According to DFT (PBE), the (010) surface plane of Nb₂O₅ in Pmmn, No. 59 (12.9 Å film) has an ionisation energy of 5.75 eV. When Nb2O5 (phase not stated) is measured, the ionisation energy is 7.79 eV.
At the DFT-LDA level, the (110) surface plane of zinc-blende AlP (9.7 Å film) shows an ionisation energy of 6.07 eV.
At the PBE+U level, the (001) surface plane of MnWO₄ in P2/c, No. 13 (5.0 Å film) shows an ionisation energy of 6.66 eV.
At the HSE06@PBE level, the (001) surface plane of rock-salt NaF in Fm3̄m, No. 225 (9.3 Å film) shows an ionisation energy of 8.64 eV.
According to DFT (PBEsol), neutral V_S (site 1 of 6) in a sheet of As₂S₃ (20-atom cell) has an ionisation energy of 5.62 eV.
According to DFT-LDA, a sheet of α-GeSe in Pnma (3 layers) has an ionisation energy of 4.76 eV. In experiments on GeSe (orthorhombic (GeS-type, Pnma)), the ionisation energy is 5.47 eV (photoemission).
At the HSE06@PBE level, the (112̄0) surface plane of NaBiSSe in R3m, No. 160 (6.2 Å film) shows an ionisation energy of 5.18 eV.
According to HSE06@PBE, the (110) surface plane of B2 KCl in Pm3̄m, No. 221 (8.1 Å film) has an ionisation energy of 6.54 eV. As measured, KCl (Fm-3m) has an ionisation energy of 8.72 eV (photoelectric threshold).
At the DFT-LDA level, the (11-20) surface of Al2NP in P3m1 (5.2 Å film) shows an ionisation energy of 5.50 eV.
At the DFT (PBE) level, the (112̄0) surface plane of ordered GaP₀.₅As₀.₅ in P3m1, No. 156 (7.8 Å film) shows an ionisation energy of 5.36 eV.
According to PBE+D3(BJ), a two-dimensional crystal of 4H-SnS₂ in P6₃mc, No. 186 (3 layers) has an ionisation energy of 6.65 eV. As measured, SnS2 (P-3m1) has an ionisation energy of 6.44 eV (single crystal, 300 K, slight surface contamination, possible band bending, XPS).
At the DFT (PBEsol) level, the (110) surface of SnSSe in Imma (10.6 Å film) shows an ionisation energy of 5.82 eV.